Calculated properties

| crystal | symmetry | case | method | remark | result | lab value |
|---|---|---|---|---|---|---|
| orthorhombic Ga1 N4 P1 Zn2 | Pmn21, #31 | - | HSE06 | - | elastic Debye temperature 664.5 K | - |
| orthorhombic Co1 Ge1 Zr1 (001) surface | Pnma, #62 | 3.6 Å slab | HSE06 | - | calculated band gap 0.00 eV | - |
| wolframite-type scandium orthotantalate | - | tantalum-site gallium (Ga_Ta), sublattice concentration 1/4 | r²SCAN | - | substitution energy 8.79 eV | - |
| tetragonal Fe5 Sb4 (110) surface | I4/m, #87 | 19.6 Å slab | r²SCAN | doubtful: it includes the strain energy of another functional's geometry | surface energy 0.32 J/m2 | - |
| TaMo3W2Al2 | I4mm | - | HSE06 | - | longitudinal speed of sound in a polycrystal 5.588 km/s; transverse speed of sound in a polycrystal 2.866 km/s; elastic Debye temperature 381.8 K | - |
| LiBaGaP2 | C2/m | (110) surface, 7.6 Å film | HSE06 | - | mean distance to the nearest neighbour 2.453 Å; distance between the film's outermost nuclei 7.837 Å; shortest distance between two atoms 2.111 Å | - |
| Y2Pt6Al | C2/m | - | HSE06 | doubtful: it includes the strain energy of another functional's geometry | formation energy -1.24 eV/atom | - |
| monoclinic Ac4 Ag3 Cu1 O4 S3 Se1 | Cm, #8 | - | HSE06 | - | volume 20.1 Å³/atom | - |
| foordite (tin niobate) | - | - | HSE03 | - | calculated band gap 2.46 eV | band gap 2.4 eV |
| cubic LiI (lithium iodide) | Fm-3m, #225 | (110) slab, 10.5 Å slab | r2SCAN+rVV10 | - | electron affinity 1.84 eV | LiI (Fm-3m): electron affinity 1.4 eV |
| cubic Cu4 Pd1 Yb1 | F-43m, #216 | - | HSE06 | - | density of states within about 0.4 eV of the Fermi level 0.272 states/eV per atom | - |
| In3AlSe6 | Cm | Sn substituting for In (4-fold site), 1 in 12 | rVV10 | doubtful | net spin moment of the cell 0.302 μB; largest spin moment on one atom 0.039 μB | - |
| Ti3InS6 | R-3 | (11-20) surface, 5.8 Å film | rev-vdW-DF2 | - | density of states within about 0.2 eV of the Fermi level 0.617 states/eV per atom | - |
| orthorhombic Ag1 H4 K1 Tl2 | Imm2, #44 | - | HSE06 | - | density 5.883 g/cm³; mean distance to the nearest neighbour 2.055 Å; lattice constant a 5.879 Å; lattice constant b 7.973 Å; lattice constant c 6.742 Å; mean distance from Tl to its 3 nearest neighbours 2.285 Å | - |
| In8Te2Se3S3 | Cm | sheet, 2 layers | HSE06+D3(BJ) | - | calculated band gap 1.67 eV | - |
| Ag2In3Bi | Fmm2 | neutral Bi vacancy, 36-atom cell, from the pure elements | PBEsol | - | formation energy 0.60 eV | - |
| monoclinic Mg1 O4 Si1 Zn1 | C2/m, #12 | neutral zinc antisite on the magnesium site (Zn_Mg) (site 1 of 2), 28-atom host supercell, chemical potentials taken from the elemental phases | PET-OMat-S (machine-learned potential) | - | formation energy 2.99 eV | - |
| tetragonal Ca1 Fe1 P2 Ru1 | I-4m2, #119 | neutral ruthenium antisite on the phosphorus site (Ru_P), 25-site supercell | PBEsol+DMFT | - | largest lasting moment of a d shell in the paramagnet 0.574 μB; largest instantaneous moment of a d shell 1.818 μB | - |
| orthorhombic PuBr3 (plutonium(III) bromide) | Cmcm, #63 | two-dimensional crystal, 2-layer | r2SCAN+D3(BJ) | - | ionization potential 5.83 eV | - |
| trigonal Ba5 O15 Ta4 | P-3m1, #164 | oxygen-site phosphorus (P_O) (site 1 of 3), sublattice concentration 1/15 | r2SCAN+D3(BJ) | doubtful | net spin moment of the cell 0.375 μB; largest spin moment on one atom 0.185 μB | - |
| hexagonal Ca1 S2 Y1 | P63/mmc, #194 | - | PBEsol | - | density of states within about 0.2 eV of the Fermi level 0.330 states/eV per atom; shear modulus (Hill average) 47.17 GPa; Young's modulus (Hill average) 117.8 GPa; elastic constant C11 134.0 GPa; elastic constant C12 45.25 GPa; elastic constant C13 50.35 GPa | - |
| monoclinic Al3 Nb2 Ru6 Ti1 | C2/m, #12 | aluminum-site gallium (Ga_Al) (site 2 of 2), sublattice concentration 1/6 | EV93 | - | density of states within about 0.4 eV of the Fermi level 0.500 states/eV per atom | - |
| hexagonal P1 Pt1 Y1 (11-20) surface | P-6m2, #187 | 6.1 Å slab | r²SCAN | - | density of states within about 0.2 eV of the Fermi level 0.355 states/eV per atom | - |
| tetragonal Al1 W1 (110) surface | P4/nmm, #129 | 11.5 Å slab | HSE06 | - | work function 4.77 eV | - |
| monoclinic La4 P1 Sn1 Te2 | P2/m, #10 | - | HISS | - | density of states within about 0.4 eV of the Fermi level 0.275 states/eV per atom | - |
| orthorhombic Al4 Au3 Ca2 Si2 (110) surface | Cmmm, #65 | 4.1 Å slab | PBEsol | - | surface energy 1.19 J/m2 | - |
| RuB | P-6m2 | Ni substituting for Ru, 1 in 18 | PBEsol | - | density of states within about 0.4 eV of the Fermi level 0.351 states/eV per atom | - |
| orthorhombic Ag14 Ga1 Sn1 | Amm2, #38 | neutral silver-site vacancy (V_Ag) (site 6 of 7), 32-site supercell | HISS | - | density of states within about 0.4 eV of the Fermi level 0.234 states/eV per atom | - |
| orthorhombic Sc2S3 (discandium trisulfide) | Fddd, #70 | (010) slab, 7.7 Å slab | HSE06 | - | ionization potential 6.08 eV | - |
| orthorhombic Ga3 Pt1 Zr4 | Pmm2, #25 | platinum-site gold (Au_Pt), sublattice concentration 1/4 | r²SCAN | - | lattice constant a 3.896 Å; lattice constant b 3.872 Å; lattice constant c 10.31 Å; mean distance from the doped site to its 9 nearest neighbours 2.885 Å; change in volume per atom 0.577 % | - |
| cubic Bi1 I6 In1 Rb2 | Fm-3m, #225 | - | LDA | - | volume 44.7 Å³/atom | - |
| Ge1 In1 Sb1 Te4 | - | two-dimensional crystal | PBEsol | doubtful | electron affinity 4.41 eV | - |